Calculations on tetragonal SiGe9 (I-4m2, #119) (-1.6% uniaxial strain parallel to [110]) with GFN1-xTB (tight binding) yield a lowest q = 0 optical phonon frequency ν_opt (minus sign if imaginary) of 49.17 cm⁻¹.
With PET-MAD-S 1.6 (machine-learned potential), we obtain for tetragonal YLuV2Se8 (I-4, #82) (ε_biax = +1.5% in the (001) plane) a lowest q = 0 optical phonon frequency ν_opt (minus sign if imaginary) of 53.69 cm⁻¹.
Calculations on tetragonal CrWPt10 (I4/mmm, #139) with HISS yield a density of electronic states g(E) within roughly 0.4 eV on either side of the Fermi level of 0.514 states/eV per atom, an electron spin polarization in an energy window around EF of -28.34 % and a largest local spin magnetic moment μ_spin of 3.138 μB.
With r2SCAN, we obtain for ZnNiSb2 (P-3m1) (on the lattice of AuNiSb2) a density of electronic states g(E) within roughly 0.2 eV on either side of the Fermi level of 0.390 states/eV per atom, an avg. Fermi velocity vF of 6.337 10⁵ m/s, a free-carrier plasma energy averaged over all directions of 5.087 eV, an unscreened plasma energy in the basal plane of 5.159 eV, an ωp ∥ c of 4.939 eV and an orientationally averaged ρλ figure of merit of 14.61 10⁻¹⁶ Ω m².
With HSE06, we obtain for monoclinic LiSnBr3 (P21/m, #11) (+2.25% [100]/[010] shear strain) a theoretical VBM–CBM gap of 3.28 eV.
With PBEsol, we obtain for hexagonal Ti3Rh2CoAl3 (P-62m, #189) (remark: without LO-TO splitting) an ω_max(Γ) of 372 cm⁻¹.
With r2SCAN, we obtain for hexagonal KF2H (P63/mmc, #194) a mean atomic volume of 17.0 Å³ per atom. In the lab, KF2H (I4/mcm) shows a volume of 13.68 Å³/atom (diffraction).
With WC, we obtain for triclinic BaB2ZrS3O3 (P1, #1) a theoretical lowest direct bandgap of 2.384 eV.
With SevenNet-0 (machine-learned potential), we obtain for orthorhombic Zr4AgAu3Zn4 (Imm2, #44) a ΔEf of -0.39 eV/atom.
Calculations on TaVW2 (Imm2) with r2SCAN yield a crystallographic density Dx of 15.84 g/cm³, an average nearest-neighbor distance of 2.706 Å, a length of lattice vector a of 3.159 Å, a cell length b of 4.447 Å, a c of 8.949 Å and an average nearest-neighbor distance at the 14-coordinate V site of 2.915 Å.
With TM, we obtain for tetragonal Sc2AlN3 (I4/mmm, #139) (ε_biax = +1% in the (001) plane) a mean atomic volume of 10.7 Å³ per atom.
With GW (G₀W₀@r²SCAN), we obtain for monoclinic AgHg2AlSe2S2 (Cm, #8) a theoretical lowest direct bandgap of 0.897 eV.
With PET-OMat-S (machine-learned potential), we obtain for YZn3Al2 (P6/mmm) a B0 of 74 GPa.
Calculations on monoclinic Sc3Al3P2O6 (C2/m, #12) with WC yield a theoretical VBM–CBM gap of 1.19 eV.
Calculations on rhombohedral CdPtF6 (R-3, #148) with PBEsol (remark: without LO-TO splitting) yield an ω_max(Γ) of 599 cm⁻¹.
Calculations on tetragonal La2Ru2GeSi (P4mm, #99) (at p = 8 GPa) with PBEsol yield a lowest q = 0 optical phonon frequency ν_opt (minus sign if imaginary) of 102.1 cm⁻¹.